A Sn-on-Zn substitution in monoclinic AlZnMg₆ (C2/m) (1-in-4 replacement) was studied in PBEsol, where its D(E) averaged from about 0.4 eV below to about 0.4 eV above E_F equals 0.386 states/eV per atom.
Within r2SCAN+rVV10, a neutral Co vacancy in ZrCo3Si2 (P6/mmm) (36-atom cell) is found to have a D(E) averaged from about 0.4 eV below to about 0.4 eV above E_F of 0.609 states/eV per atom.
The (110) face of monoclinic Nb₃CN₂ (P2₁) (8.8 Å thick layer) was studied in r²SCAN, where its D(E) averaged from about 0.2 eV below to about 0.2 eV above E_F equals 0.466 states/eV per atom.
Within r2SCAN+D3(BJ), a neutral Sn antisite on the Ti site in monoclinic SnTiSe₂Te₂ (P2/m) (24-atom supercell) is found to have a D(E) averaged from about 0.4 eV below to about 0.4 eV above E_F of 0.363 states/eV per atom.
A Pb-on-Sn substitution (site 3 of 4) in hexagonal Sn₅AlMn₆Zr (P-6m2) (1-in-15 replacement) was studied in PBEsol, where its unit cell dimension a equals 5.272 angstrom, its c equals 8.758 angstrom, its doped-site bond distance d_avg, averaged over the 15 nearest neighbours equals 3.080 angstrom and its change in average atomic volume equals 0.488 %.
The (010) face of monoclinic Pt₂GeSi₂ (P2₁/m) (3.6 Å thick layer) was studied in TM (remark: doubtful), where its D(E) averaged from about 0.2 eV below to about 0.2 eV above E_F equals 0.296 states/eV per atom.
The (010) face of orthorhombic HPbOI (Pnma) (10.4 Å thick layer) was studied in sX-LDA, where its theoretical E_gap equals 3.3 eV.
The (110) face of orthorhombic SnTiS₄ (Imma) (5.0 Å thick layer) was studied in revTPSS, where its theoretical direct band gap equals 1.027 eV.
Within r²SCAN, the (001) face of orthorhombic IrB (Pnma) (8.1 Å thick layer) is found to have an electron work function of 5.0 eV.
The (100) face of tetragonal HgCd₂SSe₂ (I-4m2) (6.4 Å thick layer) was studied in PBEsol, where its γ_surf equals 0.3 J/m².
The (10-10) face of trigonal Zn₆Se₅Te (P31m) (6.0 Å thick layer) was studied in HSE06, where its IP equals 6.3 eV.
cubic Ni₂SiO₄ (Fd-3m) was studied in PBEsol, where its mean atomic volume equals 9 Å3/atom. Experiment gives Ni2SiO4 (Fd-3m) a volume of 9.30 Å³/atom (293 K, diffraction).
Within HSE06, monoclinic WSi₂O₆ (C2/c) is found to have a unit cell dimension a of 9.883 angstrom, a b lattice parameter of 8.527 angstrom, a c of 5.092 angstrom, a ρ of 5.481 g/cm3, a ⟨d_NN⟩ of 1.649 angstrom and a β (conventional cell) of 108.4 °.
orthorhombic TaSr₃N₃ (Cmcm) was studied in SG4 (remark: doubtful), where its reciprocal of the direction-averaged inverse hole effective mass equals 1.289 m_0.
The (110) face of monoclinic Mo₄W₃Ta₄ (C2/m) (8.9 Å thick layer) was studied in SG4 (remark: doubtful: it includes the strain energy of another functional's geometry), where its γ_surf equals 3.4 J/m².
A neutral Pd monovacancy (site 3 of 3) in orthorhombic CuAu₂Pd₅ (Pbam) (32-atom cell, μ_i = μ_i(pure element)) was studied in PBEsol, where its energy of formation equals 1.3 eV.
Within HSE06, the (010) face of monoclinic Sn₂Ag₄Ba₃ (C2/m) (4.8 Å thick layer) is found to have a theoretical E_gap of 0.0 eV.
A Bi-on-Sb substitution (site 4 of 4) in orthorhombic AlGa₅As₂Sb₄ (Pmm2) (1-in-8 replacement) was studied in SevenNet-l3i5 (machine-learned potential), where its ΔE_sub equals 0.5 eV.
The (110) face of orthorhombic ordered Mg₀.₅Zn₀.₅S (Pmn2₁) (10.1 Å thick layer) was studied in HSE06, where its γ_surf equals 0.5 J/m².
orthorhombic ordered Ta₁.₅Nb₀.₅Ru (Amm2) was studied in vdW-DF3-opt2, where its mean atomic volume equals 16 Å3/atom.
tetragonal PdRb₂H₄ (P4₂/mnm) was studied in HSE06, where its theoretical E_gap equals 4.3 eV.
Ti4Ge2SnPb (P2/m) was studied in r²SCAN, where its D(E) averaged from about 0.4 eV below to about 0.4 eV above E_F equals 0.627 states/eV per atom.
cubic PbHf₃ (Pm-3m) was studied in PBEsol, where its mean atomic volume equals 22 Å3/atom.
Within r2SCAN+D3(BJ)+SOC, a P-on-S substitution (site 4 of 7) in orthorhombic Zn₃Cd₄S₇ (Imm2) (1-in-14 replacement) (remark: doubtful: it includes the strain energy of another functional's geometry) is found to have a ΔE_sub of 2.7 eV.